Relaxed structures from a DFT study of Ca on Hf's site in HfS2 (P-3m1)

They can include metastable forms and reference structures, such as a clean host or a free molecule. Learned potentials proposed many of the starting structures, and made any amorphous part.

A periodic cell (CaHf17S36, charge -2), relaxed in r2SCAN+rVV10:
54
Lattice="10.8913 0 0 5.4457 9.4321 0 0 0 11.7602" pbc="T T T"
Hf 9.098 3.115 0.002
Hf 3.657 6.323 0.004
Hf 10.9 6.292 0.022
Hf 9.042 9.429 0
Hf 12.756 9.43 0
S 3.642 2.099 1.447
S 5.451 5.23 1.449
S 9.08 5.24 1.423
S 12.709 5.239 1.423
S 10.897 8.387 1.422
S 7.257 2.103 1.451
S 10.896 2.265 1.488
S 7.41 8.301 1.487
S 14.387 8.305 1.494
S 1.816 1.049 4.449
S 5.448 1.046 4.444
S 9.076 1.05 4.448
S 3.627 4.195 4.444
S 7.265 4.193 4.444
S 5.446 7.338 4.449
S 10.893 4.198 4.456
S 9.081 7.335 4.457
S 12.704 7.334 4.456
Hf 0 0.001 5.88
Hf 3.632 0.002 5.88
Hf 7.262 0.001 5.879
Hf 1.817 3.145 5.88
Hf 5.445 3.145 5.872
Hf 9.076 3.144 5.881
Hf 3.632 6.287 5.88
Hf 7.261 6.286 5.879
Hf 10.894 6.288 5.888
S 3.636 2.1 7.306
S 7.256 2.099 7.304
S 10.892 2.096 7.312
S 5.445 5.234 7.305
S 9.073 5.238 7.315
S 12.712 5.237 7.316
S 7.261 8.383 7.31
S 10.892 8.388 7.315
S 14.522 8.383 7.311
S 5.453 1.044 10.34
S 1.965 1.13 10.27
S 8.933 1.133 10.269
S 3.636 4.196 10.342
S 7.265 4.193 10.339
S 10.893 4.206 10.309
S 5.449 7.165 10.272
S 9.09 7.328 10.307
S 12.7 7.332 10.311
Hf 5.451 3.139 11.74
Ca 0.003 0.001 11.756
Hf 1.799 3.113 11.758
Hf 7.253 6.318 11.758

A periodic cell (CaHf17S36), relaxed in r2SCAN+rVV10 with forces of up to 0.11 eV/Å left:
54
Lattice="10.8913 0 0 5.4457 9.4321 0 0 0 11.7602" pbc="T T T"
Hf 9.069 9.397 0.039
Hf 5.517 3.118 0.087
Hf 7.304 6.311 0.061
Hf 10.926 6.262 0.102
S 7.279 8.382 1.349
S 12.818 5.19 1.404
S 10.364 1.465 1.527
S 3.562 2.102 1.465
S 7.174 2.137 1.524
S 9.119 5.167 1.465
S 5.425 5.301 1.48
S 10.962 8.386 1.463
S 14.738 9.081 1.513
S 3.611 4.206 4.44
S 1.798 1.047 4.465
S 5.446 1.036 4.456
S 9.054 1.061 4.534
S 7.274 4.203 4.454
S 10.876 4.191 4.465
S 9.071 7.341 4.459
S 5.438 7.355 4.463
S 12.702 7.354 4.466
Hf 5.44 3.152 5.849
Hf 3.624 0.007 5.889
Hf 7.241 0.004 5.934
Hf 10.882 0.006 5.917
Hf 12.703 3.149 5.885
Hf 9.063 3.158 5.932
Hf 7.254 6.294 5.886
Hf 10.885 6.293 5.895
Hf 14.518 6.292 5.886
S 3.638 2.111 7.298
S 7.221 2.121 7.325
S 10.897 2.108 7.346
S 5.437 5.229 7.3
S 12.702 5.245 7.328
S 9.068 5.261 7.344
S 7.262 8.384 7.334
S 10.871 8.381 7.345
S 14.515 8.374 7.348
S 8.775 1.219 10.144
S 2.184 1.207 10.161
S 5.51 6.945 10.169
S 3.698 4.198 10.255
S 5.45 1.109 10.373
S 10.905 4.104 10.434
S 7.228 4.164 10.383
S 9.168 7.288 10.363
S 12.774 7.361 10.424
Ca 5.508 9.41 11.048
Hf 2.011 3.155 11.608
Hf 3.744 6.198 11.647
Hf 7.254 0.069 11.727
Hf 9.017 3.078 11.738

A periodic cell (CaHf17S36, charge -1, atomic moments summing to 0.7 μB), relaxed in r2SCAN+rVV10:
54
Lattice="10.8913 0 0 5.4457 9.4321 0 0 0 11.7602" pbc="T T T"
Hf 1.821 3.121 0.02
Hf 5.468 3.142 -0.001
Hf 9.097 3.119 -0.001
Hf 10.897 6.275 0.003
Hf 9.076 9.429 0.008
S 7.264 2.084 1.444
S 5.449 5.227 1.444
S 9.098 5.237 1.421
S 12.715 5.241 1.427
S 10.91 8.365 1.426
S 3.666 2.099 1.453
S 10.907 2.272 1.477
S 7.437 8.289 1.475
S 14.373 8.281 1.466
S 1.813 1.054 4.449
S 5.444 1.052 4.446
S 9.074 1.053 4.445
S 3.627 4.199 4.445
S 7.261 4.197 4.445
S 5.442 7.342 4.448
S 9.075 7.341 4.449
S 12.703 7.342 4.45
S 10.888 4.2 4.45
Hf 3.628 0.004 5.876
Hf 7.26 0.006 5.874
Hf 10.887 0.005 5.876
Hf 5.442 3.149 5.871
Hf 9.073 3.146 5.874
Hf 12.703 3.15 5.876
Hf 7.259 6.292 5.875
Hf 10.89 6.293 5.878
Hf 14.519 6.293 5.875
S 3.628 2.102 7.3
S 7.256 2.102 7.3
S 10.889 2.101 7.303
S 5.442 5.242 7.299
S 9.072 5.242 7.304
S 12.705 5.244 7.305
S 7.257 8.388 7.302
S 10.89 8.39 7.305
S 14.518 8.387 7.304
S 1.996 1.137 10.285
S 5.457 1.055 10.329
S 8.931 1.131 10.278
S 3.653 4.174 10.328
S 7.267 4.181 10.337
S 10.916 4.19 10.314
S 5.46 7.146 10.278
S 9.101 7.331 10.312
S 12.7 7.318 10.302
Hf 3.651 6.295 11.735
Hf 12.738 9.419 11.742
Hf 7.266 6.297 11.757
Ca 5.462 9.425 11.756

A periodic cell (CaHf17S36), relaxed in r2SCAN+rVV10 with forces of up to 0.18 eV/Å left:
54
Lattice="10.8913 0 0 5.4457 9.4321 0 0 0 11.7602" pbc="T T T"
Hf 3.678 6.358 0.015
Hf 5.518 3.117 0.057
Hf 7.286 6.268 0.06
Hf 9.071 9.428 0.276
S 11.308 1.954 0.892
S 7.412 2.112 1.385
S 9.146 5.094 1.362
S 3.694 2.23 1.507
S 5.457 5.231 1.47
S 12.67 5.365 1.509
S 7.337 8.232 1.546
S 14.257 8.269 1.526
S 10.897 8.39 1.502
S 1.815 1.046 4.443
S 5.445 1.044 4.443
S 9.082 1.05 4.437
S 3.626 4.191 4.448
S 7.264 4.192 4.446
S 10.891 4.184 4.443
S 5.448 7.336 4.448
S 9.079 7.328 4.456
S 12.702 7.332 4.459
Hf 1.815 3.14 5.881
Hf 5.445 3.142 5.87
Hf 9.071 3.14 5.884
Hf 3.634 6.288 5.878
Hf 7.259 6.287 5.881
Hf 10.892 6.284 5.888
Hf 5.444 9.429 5.878
Hf 9.079 9.427 5.878
Hf 12.709 9.43 5.879
S 3.628 2.09 7.32
S 7.254 2.094 7.305
S 10.892 2.092 7.317
S 5.445 5.229 7.301
S 9.074 5.236 7.317
S 12.712 5.234 7.311
S 7.26 8.388 7.321
S 10.894 8.385 7.314
S 14.523 8.381 7.31
S 8.902 1.042 10.191
S 5.479 6.976 10.224
S 3.779 4.202 10.257
S 7.269 4.181 10.261
S 10.975 4.321 10.262
S 12.706 7.327 10.305
S 5.3 1.036 10.4
S 9.036 7.47 10.386
S 1.52 1.345 10.828
Hf 9.067 3.128 11.493
Hf 7.252 0.004 11.698
Hf 12.939 3.56 11.743
Hf 10.841 6.344 11.722
Ca 5.267 9.085 11.716

A periodic cell (CaHf35S72, charge -2), relaxed in r2SCAN+rVV10:
108
Lattice="10.8913 -6.2881 -5.8801 0 12.5762 -5.8801 10.8913 6.2881 5.8801" pbc="T T T"
S 10.895 -2.068 -7.327
S 9.077 1.059 -7.316
S 12.712 1.059 -7.316
S 7.263 4.191 -7.314
S 10.895 4.196 -7.321
S 14.528 4.191 -7.313
S 5.458 7.329 -7.315
S 9.083 7.335 -7.32
S 12.707 7.334 -7.32
S 16.332 7.33 -7.315
S 3.657 10.466 -7.324
S 7.276 10.476 -7.315
S 10.896 10.481 -7.313
S 14.516 10.475 -7.315
S 18.133 10.467 -7.324
Hf 9.091 -3.164 -5.881
Hf 7.269 -0.009 -5.88
Hf 10.894 -0.009 -5.878
Hf 5.449 3.143 -5.88
Hf 9.08 3.144 -5.885
Hf 12.71 3.144 -5.884
Hf 3.63 6.296 -5.88
Hf 7.266 6.287 -5.885
Hf 10.895 6.287 -5.891
Hf 14.525 6.287 -5.885
Hf 5.443 9.436 -5.877
Hf 9.082 9.431 -5.884
Hf 12.709 9.431 -5.884
Hf 16.349 9.436 -5.876
Hf 1.805 9.455 -5.878
S 10.895 2.106 -4.451
S 14.524 2.108 -4.45
S 5.463 5.234 -4.45
S 9.086 5.242 -4.45
S 7.275 8.377 -4.451
S 14.516 8.377 -4.451
S 10.895 -3.99 -4.411
S 9.066 -1.002 -4.448
S 12.724 -1.002 -4.449
S 7.267 2.108 -4.45
S 12.704 5.242 -4.45
S 16.328 5.234 -4.45
S 3.666 8.348 -4.449
S 18.122 8.346 -4.446
S 10.895 8.375 -4.45
S 1.993 11.43 -4.407
S 19.797 11.427 -4.409
S 5.497 11.516 -4.448
S 9.09 11.52 -4.449
S 12.7 11.519 -4.45
S 16.292 11.516 -4.447
S 1.993 1.148 -1.473
S 19.796 1.148 -1.472
S 10.892 16.564 -1.472
S 5.497 1.059 -1.433
S 9.09 1.056 -1.43
S 12.7 1.056 -1.43
S 16.292 1.06 -1.432
S 3.668 4.229 -1.433
S 7.274 4.198 -1.429
S 10.895 4.2 -1.43
S 14.515 4.198 -1.429
S 18.122 4.229 -1.433
S 5.462 7.341 -1.429
S 9.086 7.333 -1.429
S 12.704 7.333 -1.43
S 16.328 7.34 -1.43
S 7.267 10.468 -1.43
S 10.895 10.468 -1.429
S 14.524 10.466 -1.43
S 9.066 13.576 -1.431
S 12.724 13.579 -1.43
Ca 0.004 -0.001 -0.001
Hf 3.611 0 0.001
Hf 7.254 -0.001 0
Hf 10.895 -0.001 0
Hf 14.536 -0.001 0
Hf 18.179 0 0.001
Hf 1.808 3.123 -0.002
Hf 5.442 3.139 -0.003
Hf 9.081 3.144 0.004
Hf 12.709 3.145 0.004
Hf 16.348 3.14 -0.003
Hf 3.629 6.279 0
Hf 7.266 6.288 0.005
Hf 10.895 6.288 0.012
Hf 14.524 6.288 0.005
Hf 5.45 9.432 0.001
Hf 9.08 9.431 0.005
Hf 12.71 9.431 0.005
Hf 7.269 12.585 0.001
Hf 10.895 12.584 -0.002
Hf 9.091 15.738 0.002
S 3.658 2.109 1.446
S 7.275 2.099 1.435
S 10.895 2.093 1.433
S 14.515 2.099 1.435
S 18.132 2.11 1.446
S 5.458 5.246 1.435
S 9.083 5.241 1.441
S 12.707 5.241 1.441
S 16.332 5.246 1.436
S 7.263 8.384 1.434
S 10.895 8.38 1.441
S 14.527 8.384 1.434
S 9.077 11.516 1.436
S 12.713 11.515 1.436
S 10.895 14.643 1.448

A periodic cell (CaHf35S72), relaxed in r2SCAN+rVV10:
108
Lattice="10.8913 -6.2881 -5.8801 0 12.5762 -5.8801 10.8913 6.2881 5.8801" pbc="T T T"
S 10.323 7.798 -10.294
S 9.095 1.011 -7.274
S 12.722 1.009 -7.272
S 7.301 4.201 -7.301
S 10.899 4.191 -7.307
S 14.524 4.195 -7.32
S 5.487 7.318 -7.278
S 12.713 7.333 -7.305
S 16.383 7.345 -7.272
S 3.695 10.448 -7.337
S 10.902 10.446 -7.303
S 7.3 10.458 -7.28
S 14.557 10.485 -7.279
S 10.888 -2.208 -7.219
S 9.086 7.333 -7.237
S 18.236 10.534 -7.23
Hf 5.472 3.147 -5.893
Hf 9.097 3.123 -5.865
Hf 12.702 3.138 -5.893
Hf 3.664 6.288 -5.863
Hf 14.528 6.299 -5.891
Hf 1.843 9.448 -5.907
Hf 12.732 9.429 -5.866
Hf 7.283 12.549 -5.863
Hf 10.899 12.553 -5.893
Hf 10.897 -0.055 -5.831
Hf 7.245 0.008 -5.83
Hf 14.554 0.043 -5.799
Hf 7.287 6.278 -5.819
Hf 10.904 6.281 -5.845
Hf 18.14 6.254 -5.793
Hf 5.467 9.424 -5.849
Hf 9.099 9.418 -5.82
Hf 16.381 9.456 -5.835
Hf 14.501 12.587 -5.838
S 1.83 11.525 -4.615
S 12.747 -1.144 -4.469
S 18.248 8.409 -4.461
S 9.063 -1.094 -4.436
S 7.276 2.106 -4.426
S 10.916 2.067 -4.434
S 14.53 2.122 -4.424
S 5.475 5.209 -4.421
S 9.111 5.208 -4.41
S 12.734 5.226 -4.443
S 16.322 5.228 -4.422
S 3.646 8.361 -4.439
S 7.277 8.377 -4.395
S 10.935 8.371 -4.411
S 14.553 8.381 -4.434
S 5.476 11.534 -4.44
S 9.119 11.52 -4.418
S 12.703 11.515 -4.427
S 16.361 11.564 -4.441
S 20.154 12.263 -4.419
S 19.589 1.264 -1.656
S 2.186 1.214 -1.646
S 10.935 16.369 -1.641
S 14.454 4.234 -1.464
S 3.785 4.273 -1.475
S 9.084 13.477 -1.459
S 9.103 1.039 -1.43
S 12.707 1.037 -1.436
S 5.562 1.067 -1.412
S 16.22 1.101 -1.449
S 7.284 4.192 -1.415
S 10.883 4.2 -1.445
S 18.053 4.261 -1.44
S 5.45 7.328 -1.415
S 9.074 7.345 -1.43
S 12.703 7.349 -1.443
S 16.354 7.338 -1.433
S 7.278 10.495 -1.412
S 10.907 10.471 -1.413
S 14.548 10.468 -1.43
S 12.748 13.523 -1.412
Hf 2.071 3.183 -0.226
Hf 9.174 15.511 -0.203
Hf 18.096 0.131 -0.059
Hf 3.633 -0.022 -0.029
Hf 9.123 3.129 -0.002
Hf 12.699 3.141 -0.011
Hf 19.824 3.111 -0.046
Hf 16.259 3.188 -0.022
Hf 7.277 6.291 0.02
Hf 10.89 6.296 -0.008
Hf 14.523 6.3 -0.01
Hf 5.45 9.44 -0.016
Hf 9.089 9.429 0.02
Hf 12.747 9.412 0
Hf 5.559 3.111 0.055
Hf 10.974 12.509 0.057
S 3.614 2.114 1.408
S 10.901 2.073 1.423
S 17.99 2.18 1.43
S 9.097 5.237 1.439
S 12.699 5.247 1.422
S 7.253 8.396 1.421
S 10.91 8.377 1.441
S 14.55 8.39 1.424
S 10.877 14.684 1.416
S 7.31 2.085 1.48
S 14.471 2.117 1.452
S 5.486 5.239 1.471
S 16.294 5.27 1.453
S 9.1 11.502 1.477
S 12.742 11.499 1.482
Ca 10.908 6.282 5.109

A periodic cell (CaHf35S72, charge -1, atomic moments summing to 0.7 μB), relaxed in r2SCAN+rVV10:
108
Lattice="10.8913 -6.2881 -5.8801 0 12.5762 -5.8801 10.8913 6.2881 5.8801" pbc="T T T"
S 10.904 -2.081 -7.322
S 9.085 1.05 -7.319
S 12.72 1.05 -7.318
S 7.271 4.183 -7.316
S 10.902 4.183 -7.317
S 14.534 4.182 -7.317
S 5.463 7.32 -7.318
S 9.087 7.327 -7.318
S 12.716 7.327 -7.319
S 16.341 7.319 -7.321
S 3.663 10.46 -7.319
S 7.282 10.469 -7.318
S 10.901 10.472 -7.316
S 14.521 10.469 -7.32
S 18.141 10.458 -7.323
Hf 9.096 -3.17 -5.881
Hf 7.276 -0.016 -5.88
Hf 10.902 -0.013 -5.88
Hf 5.456 3.136 -5.879
Hf 9.085 3.131 -5.884
Hf 12.721 3.131 -5.884
Hf 3.637 6.287 -5.878
Hf 7.267 6.28 -5.884
Hf 10.902 6.28 -5.89
Hf 14.537 6.28 -5.885
Hf 1.817 9.441 -5.877
Hf 5.456 9.425 -5.878
Hf 9.086 9.429 -5.884
Hf 12.718 9.429 -5.885
Hf 16.349 9.425 -5.881
Ca 0.012 12.568 -5.88
Hf 3.622 12.568 -5.877
Hf 7.265 12.567 -5.878
Hf 10.902 12.567 -5.879
Hf 14.539 12.568 -5.881
Hf 18.183 12.566 -5.882
S 10.903 2.102 -4.45
S 9.089 5.233 -4.455
S 12.716 5.233 -4.455
S 18.13 8.344 -4.45
S 10.902 8.372 -4.455
S 14.518 8.367 -4.451
S 16.304 11.508 -4.45
S 10.902 -3.999 -4.414
S 9.076 -1.014 -4.449
S 12.728 -1.013 -4.448
S 7.269 2.1 -4.447
S 14.536 2.101 -4.447
S 5.466 5.224 -4.447
S 16.338 5.223 -4.449
S 3.674 8.343 -4.447
S 7.286 8.367 -4.448
S 2 11.421 -4.408
S 19.804 11.419 -4.412
S 5.501 11.507 -4.446
S 9.1 11.515 -4.446
S 12.706 11.515 -4.448
S 2.002 1.14 -1.467
S 19.805 1.139 -1.47
S 10.903 16.558 -1.465
S 9.099 1.044 -1.43
S 12.704 1.044 -1.433
S 5.501 1.052 -1.428
S 16.304 1.051 -1.432
S 3.674 4.216 -1.429
S 7.286 4.192 -1.428
S 10.901 4.187 -1.424
S 14.518 4.192 -1.429
S 18.13 4.216 -1.431
S 5.466 7.335 -1.431
S 9.089 7.326 -1.424
S 12.715 7.327 -1.423
S 16.338 7.336 -1.431
S 7.27 10.459 -1.432
S 10.902 10.458 -1.429
S 14.535 10.46 -1.431
S 9.076 13.572 -1.431
S 12.728 13.573 -1.429
Hf 1.817 3.118 0.003
Hf 5.455 3.135 0.002
Hf 9.085 3.13 0.007
Hf 12.718 3.13 0.005
Hf 16.349 3.133 0
Hf 3.637 6.271 0.001
Hf 7.267 6.279 0.006
Hf 10.902 6.28 0.011
Hf 14.537 6.279 0.006
Hf 5.457 9.423 0
Hf 9.084 9.428 0.005
Hf 12.72 9.429 0.006
Hf 7.276 12.575 0
Hf 10.902 12.572 0.002
Hf 9.097 15.729 -0.001
S 3.664 2.1 1.444
S 7.283 2.09 1.442
S 10.902 2.086 1.438
S 14.521 2.09 1.439
S 18.141 2.098 1.44
S 5.464 5.241 1.442
S 9.088 5.232 1.44
S 12.716 5.232 1.439
S 16.341 5.239 1.439
S 7.272 8.377 1.438
S 10.902 8.376 1.439
S 14.533 8.377 1.438
S 9.084 11.509 1.439
S 12.72 11.51 1.441
S 10.901 14.639 1.444

A periodic cell (CaHf17S36), relaxed in HSE06:
54
Lattice="10.8913 0 0 5.4457 9.4321 0 0 0 11.7602" pbc="T T T"
Hf 9.072 9.401 0.045
Hf 5.516 3.122 0.09
Hf 7.306 6.309 0.066
Hf 10.933 6.258 0.11
S 7.27 8.389 1.338
S 12.828 5.189 1.405
S 10.362 1.452 1.512
S 3.571 2.105 1.47
S 7.176 2.132 1.529
S 9.12 5.164 1.467
S 5.43 5.295 1.485
S 10.961 8.386 1.465
S 14.735 9.074 1.497
S 3.611 4.206 4.439
S 1.8 1.048 4.466
S 5.446 1.036 4.455
S 9.055 1.061 4.526
S 7.273 4.202 4.452
S 10.873 4.194 4.465
S 9.07 7.34 4.458
S 5.438 7.352 4.464
S 12.699 7.353 4.466
Hf 5.439 3.152 5.846
Hf 3.626 0.007 5.887
Hf 7.24 0.003 5.933
Hf 10.884 0.004 5.915
Hf 9.062 3.16 5.93
Hf 12.702 3.152 5.881
Hf 7.255 6.293 5.885
Hf 10.883 6.294 5.892
Hf 14.516 6.292 5.883
S 3.634 2.111 7.295
S 7.223 2.119 7.323
S 10.896 2.108 7.339
S 5.436 5.232 7.296
S 12.7 5.246 7.323
S 9.069 5.264 7.341
S 7.264 8.383 7.331
S 10.868 8.38 7.341
S 14.515 8.375 7.343
S 2.182 1.208 10.169
S 8.771 1.22 10.152
S 5.513 6.946 10.175
S 3.706 4.202 10.258
S 5.444 1.115 10.372
S 10.907 4.096 10.449
S 7.227 4.166 10.384
S 9.17 7.288 10.375
S 12.777 7.358 10.432
Ca 5.504 9.411 11.037
Hf 2.02 3.155 11.614
Hf 7.243 0.073 11.727
Hf 9.008 3.079 11.745
Hf 3.753 6.207 11.659

A periodic cell (CaHf17S36, charge -1, net moment 1 μB), relaxed in HSE06:
54
Lattice="10.8913 0 0 5.4457 9.4321 0 0 0 11.7602" pbc="T T T"
Hf 1.816 3.119 0.022
Hf 5.471 3.145 0.002
Hf 9.068 9.425 0.016
S 7.268 2.079 1.448
S 5.448 5.232 1.447
S 9.092 5.232 1.419
S 12.716 5.246 1.428
S 10.913 8.365 1.426
S 3.665 2.1 1.456
S 10.908 2.26 1.484
S 7.425 8.294 1.483
S 14.373 8.284 1.472
S 5.442 1.048 4.444
S 1.812 1.051 4.441
S 9.077 1.052 4.448
S 3.624 4.199 4.443
S 7.263 4.201 4.443
S 5.445 7.343 4.442
S 10.892 4.2 4.451
S 9.077 7.34 4.451
S 12.701 7.337 4.452
Hf 0.003 0.002 5.876
Hf 3.623 0.005 5.876
Hf 7.259 0.003 5.876
Hf 5.443 3.148 5.867
Hf 9.075 3.15 5.876
Hf 12.704 3.143 5.875
Hf 7.258 6.295 5.876
Hf 10.887 6.292 5.883
Hf 14.524 6.295 5.875
S 3.633 2.102 7.301
S 7.257 2.102 7.299
S 10.888 2.097 7.307
S 5.445 5.24 7.3
S 9.068 5.244 7.31
S 12.709 5.24 7.305
S 7.26 8.388 7.311
S 10.885 8.392 7.308
S 14.523 8.39 7.305
S 1.991 1.136 10.283
S 5.451 1.053 10.327
S 8.939 1.127 10.27
S 3.65 4.175 10.327
S 7.273 4.186 10.338
S 10.918 4.187 10.307
S 5.459 7.157 10.27
S 9.099 7.339 10.305
S 12.698 7.317 10.299
Hf 3.656 6.301 11.732
Hf 12.742 9.424 11.736
Hf 9.104 3.11 11.758
Hf 7.263 6.309 11.756
Hf 10.891 6.272 11.756
Ca 5.459 9.424 11.756

A periodic cell (CaHf17S36, charge -2), relaxed in HSE06:
54
Lattice="10.8913 0 0 5.4457 9.4321 0 0 0 11.7602" pbc="T T T"
Hf 9.096 3.117 0.001
Hf 3.653 6.321 0.003
Hf 10.898 6.292 0.026
Hf 9.045 9.431 0
Hf 12.749 9.431 0.001
S 3.647 2.103 1.444
S 7.254 2.103 1.449
S 5.451 5.226 1.446
S 9.081 5.24 1.423
S 12.71 5.238 1.422
S 10.895 8.387 1.423
S 10.896 2.264 1.478
S 7.412 8.302 1.48
S 14.386 8.306 1.484
S 5.448 1.048 4.446
S 9.076 1.05 4.45
S 3.629 4.194 4.445
S 7.264 4.191 4.445
S 1.817 1.05 4.451
S 10.893 4.196 4.456
S 5.447 7.337 4.452
S 9.08 7.335 4.458
S 12.705 7.335 4.456
Hf 3.633 0.003 5.88
Hf 7.261 0.001 5.879
Hf 10.891 0.002 5.88
Hf 1.817 3.145 5.88
Hf 5.446 3.145 5.872
Hf 9.076 3.145 5.881
Hf 3.631 6.286 5.88
Hf 7.261 6.284 5.879
Hf 10.894 6.287 5.888
S 3.635 2.1 7.306
S 7.257 2.099 7.304
S 10.893 2.098 7.31
S 5.446 5.235 7.305
S 9.075 5.238 7.314
S 12.711 5.238 7.315
S 7.262 8.383 7.306
S 10.892 8.386 7.313
S 14.522 8.382 7.308
S 5.452 1.045 10.338
S 1.963 1.129 10.278
S 8.934 1.131 10.281
S 3.635 4.196 10.341
S 7.266 4.194 10.338
S 10.893 4.209 10.313
S 5.449 7.165 10.281
S 9.094 7.328 10.311
S 12.697 7.33 10.314
Hf 5.452 3.14 11.735
Hf 1.801 3.113 11.758
Hf 7.252 6.317 11.759
Ca 5.451 9.431 11.758

A periodic cell (CaHf17S36, charge -1, net moment 1 μB), relaxed in HSE06:
54
Lattice="10.8913 0 0 5.4457 9.4321 0 0 0 11.7602" pbc="T T T"
Hf 3.615 0.001 0.021
Hf 1.812 3.13 0.001
Ca 5.447 9.431 0.051
S 3.656 2.111 1.448
S 7.254 2.084 1.433
S 5.432 5.237 1.429
S 9.094 5.241 1.412
S 12.705 5.254 1.416
S 10.908 8.367 1.423
S 10.901 2.292 1.48
S 7.433 8.285 1.491
S 14.336 8.272 1.47
S 1.816 1.049 4.441
S 5.449 1.042 4.435
S 9.079 1.049 4.44
S 3.631 4.196 4.436
S 7.268 4.195 4.436
S 10.893 4.199 4.448
S 5.448 7.335 4.442
S 9.084 7.333 4.449
S 12.703 7.335 4.45
Hf 0.001 -0.001 5.872
Hf 3.633 0.002 5.871
Hf 7.264 0.001 5.872
Hf 1.817 3.145 5.871
Hf 5.449 3.142 5.86
Hf 9.079 3.144 5.872
Hf 3.631 6.289 5.873
Hf 7.264 6.288 5.874
Hf 10.894 6.287 5.887
S 3.635 2.1 7.296
S 7.261 2.099 7.298
S 10.893 2.095 7.302
S 5.447 5.234 7.296
S 9.075 5.236 7.311
S 12.714 5.235 7.31
S 7.264 8.386 7.303
S 10.893 8.389 7.307
S 14.524 8.384 7.303
S 1.967 1.126 10.293
S 5.437 1.058 10.316
S 8.944 1.122 10.274
S 3.645 4.179 10.309
S 7.259 4.193 10.325
S 10.908 4.196 10.295
S 5.454 7.183 10.284
S 9.09 7.347 10.303
S 12.685 7.327 10.278
Hf 7.28 -0.001 11.719
Hf 5.461 3.149 11.745
Hf 9.092 3.118 11.746
Hf 3.641 6.302 11.71
Hf 10.889 6.282 11.745
Hf 7.262 6.304 11.754

A periodic cell (CaHf17S36), relaxed in DD-RSH-CAM:
54
Lattice="10.8913 0 0 5.4457 9.4321 0 0 0 11.7602" pbc="T T T"
Hf 9.072 9.402 0.046
Hf 5.517 3.122 0.093
Hf 7.306 6.307 0.067
Hf 10.934 6.258 0.112
S 7.267 8.39 1.34
S 12.829 5.188 1.407
S 10.364 1.448 1.513
S 3.568 2.106 1.473
S 7.178 2.131 1.533
S 9.121 5.162 1.471
S 5.428 5.297 1.489
S 10.962 8.386 1.469
S 14.737 9.074 1.498
S 3.61 4.206 4.434
S 7.274 4.202 4.45
S 1.799 1.047 4.463
S 5.446 1.035 4.452
S 9.055 1.06 4.522
S 10.872 4.193 4.463
S 9.07 7.341 4.455
S 5.437 7.353 4.461
S 12.699 7.354 4.463
Hf 5.439 3.152 5.845
Hf 3.625 0.008 5.887
Hf 7.241 0.004 5.934
Hf 10.883 0.005 5.915
Hf 9.062 3.158 5.932
Hf 12.702 3.151 5.881
Hf 7.254 6.293 5.884
Hf 10.883 6.294 5.892
Hf 14.516 6.292 5.883
S 3.634 2.111 7.3
S 7.222 2.12 7.327
S 10.897 2.109 7.344
S 5.437 5.232 7.3
S 12.7 5.246 7.325
S 9.068 5.264 7.343
S 7.263 8.383 7.334
S 10.868 8.381 7.345
S 14.515 8.374 7.346
S 8.773 1.218 10.148
S 2.183 1.206 10.164
S 5.516 6.945 10.17
S 3.706 4.203 10.256
S 5.444 1.117 10.37
S 10.906 4.098 10.444
S 7.226 4.164 10.381
S 9.168 7.289 10.375
S 12.775 7.359 10.427
Ca 5.505 9.41 11.035
Hf 2.018 3.154 11.612
Hf 7.242 0.072 11.726
Hf 9.009 3.079 11.745
Hf 3.752 6.21 11.658

A periodic cell (CaHf17S36, charge -1, net moment 1 μB), relaxed in DD-RSH-CAM:
54
Lattice="10.8913 0 0 5.4457 9.4321 0 0 0 11.7602" pbc="T T T"
Hf 1.815 3.12 0.023
Hf 5.471 3.146 0.002
Hf 9.067 9.425 0.017
S 9.092 5.232 1.425
S 12.716 5.246 1.433
S 10.915 8.364 1.431
S 3.665 2.1 1.46
S 7.269 2.079 1.452
S 10.907 2.257 1.489
S 5.448 5.234 1.451
S 7.422 8.295 1.489
S 14.375 8.285 1.477
S 5.442 1.048 4.439
S 1.812 1.051 4.437
S 9.077 1.052 4.444
S 3.624 4.199 4.438
S 7.263 4.201 4.437
S 10.891 4.201 4.446
S 5.445 7.342 4.438
S 9.077 7.34 4.446
S 12.7 7.336 4.448
Hf 0.003 0.002 5.876
Hf 3.623 0.005 5.876
Hf 7.258 0.003 5.876
Hf 5.444 3.149 5.867
Hf 12.703 3.144 5.875
Hf 9.075 3.151 5.876
Hf 7.259 6.295 5.875
Hf 10.887 6.291 5.884
Hf 14.523 6.294 5.875
S 3.633 2.103 7.304
S 7.257 2.103 7.303
S 10.888 2.098 7.311
S 5.445 5.24 7.305
S 9.068 5.244 7.316
S 12.709 5.24 7.31
S 7.26 8.387 7.315
S 10.885 8.392 7.312
S 14.523 8.39 7.31
S 1.989 1.135 10.277
S 5.45 1.054 10.322
S 8.942 1.126 10.265
S 3.649 4.174 10.322
S 7.273 4.186 10.333
S 10.919 4.186 10.302
S 5.46 7.16 10.265
S 9.098 7.339 10.301
S 12.698 7.317 10.294
Hf 3.657 6.301 11.731
Hf 12.743 9.424 11.735
Hf 9.104 3.11 11.758
Hf 7.263 6.309 11.757
Hf 10.89 6.271 11.756
Ca 5.459 9.424 11.756
